DFT results

With HSE06, we obtain for AgPt5 (C2/m, no. 12) a calculated band gap of 0.00 eV.

Calculations on Rb2TlPO4 (Imm2, no. 44) with DD-r²SCANH yield a calculated band gap of 6.69 eV.

With HISS, we obtain for NbTiSSe3 (P3m1, no. 156) a calculated band gap of 0.00 eV.

With M05-2X, we obtain for MgS (magnesium sulfide) (P4/nmm, no. 129) a calculated band gap of 6.07 eV.

Calculations on NaInZrF6 (P312, no. 149) (in the unit cell of NaInTiF6) with GW (G0W0 from HSE06) yield a calculated band gap of 7.31 eV.

With SOGGA, we obtain for MgCdB4C4 (P2/m, no. 10) a calculated band gap of 0.73 eV.

Calculations on Na2Li2Zn2SeS3 (Cm, no. 8) with evGW0@r²SCAN yield a calculated band gap of 3.40 eV.

Calculations on Ga2AlN3 (I-4m2, no. 119) (under an applied pressure of 5 GPa) with HSE06 yield a calculated band gap of 3.95 eV. Experiment gives Ga2AlN3 (alloy, P63mc) a band gap of 4.09 eV (film, photoluminescence peak).

Calculations on PdIn2 (I4/mcm, no. 140) with HSE12 yield a calculated band gap of 0.00 eV.

Calculations on LuVO4 (lutetium orthovanadate) (Cmcm, no. 63) with PBEsol yield a calculated band gap of 3.21 eV. Experimentally, LuVO4 (I41/amd) has an optical gap of 3.76 eV (at an unstated temperature, by optical absorption, on a single crystal).

Calculations on Ti3Pt3Pb2Si (P3m1, no. 156) with HSE06 yield a calculated band gap of 1.07 eV.

With HSE06, we obtain for Rb2CdI3Cl (Immm, no. 71) (in the unit cell of Rb2MgI3Cl) a calculated band gap of 2.81 eV.

Calculations on La3PS2 (Immm, no. 71) (in the unit cell of Y3PS2) with HSE06 yield a calculated band gap of 0.00 eV.

Calculations on In3AlN4 (Pm) with r2SCAN yield a calculated band gap of 0.73 eV.

Calculations on Zr2Pt2GePb (R3m, no. 160) with TASK yield a calculated band gap of 1.14 eV.

Calculations on K3AlP2 (Ibam, no. 72) (+0.8% isotropic strain within the (001) plane) with HSE06 yield a calculated band gap of 1.53 eV.

With r2SCAN, we obtain for WPt2Al (P4/mmm, no. 123) (in the unit cell of WRh2Al) a calculated band gap of 0.00 eV.

Calculations on BeCdHgTe3 (Cm, no. 8) with rSCAN yield a calculated band gap of 1.06 eV.

Calculations on PdPbF6 (R-3, no. 148) (+1% isotropic strain within the (0001) plane) with HSE06 (remark: doubtful: it relaxed to a cell whose proportions differ from the given one's by over 8%) yield a calculated band gap of 3.63 eV.

With DD-RSH-CAM, we obtain for TiSiO4 (titanium orthosilicate) (I-4m2, no. 119) (in the unit cell of TiGeO4) a calculated band gap of 4.92 eV.

With HSE06, we obtain for Pb6Se4S (C2, no. 5) a calculated band gap of 0.00 eV.

With r2SCAN, we obtain for TaRh2Ga (P4/mmm, no. 123) (in the unit cell of VRh2Ga) a calculated band gap of 0.00 eV.

With HSE06, we obtain for CaIrSn (P4/nmm) (at 6 GPa) a calculated band gap of 0.00 eV.

With r²SCAN+D3(BJ), we obtain for Ba2LuBiO6 (Fm-3m) a calculated band gap of 2.37 eV.

With HSE06, we obtain for akimotoite (MgSiO3) (R-3) a calculated band gap of 8.19 eV. In experiments on MgSiO3 (enstatite, Pbca), the band gap is 8.8 eV (300 K, normal-incidence specular reflectance).

Calculations on Ba2AgO2Br (R-3m) with PBEsol yield a calculated band gap of 2.65 eV.

Calculations on GaCl3 (P-1) (at 1.5 GPa) with LDA yield a calculated band gap of 3.51 eV.

Calculations on TaV2SiC4 (P3m1) (-2% biaxial strain in the (10-10) plane) with r²SCAN+SOC yield a calculated band gap of 0.00 eV.

Calculations on CuAuZnSnSe4 (I-4, no. 82) with HSE06 yield a calculated band gap of 0.45 eV.

With HISS, we obtain for Rb2AgAlCl6 (Fm-3m, no. 225) a calculated band gap of 4.51 eV.

Calculations on AuIrO2 (P6_3/mmc, no. 194) (in the unit cell of AuAlO2) with HISS yield a calculated band gap of 2.68 eV.

With HSE06, we obtain for Cs2H2TeSe (P1, no. 1) a calculated band gap of 3.47 eV.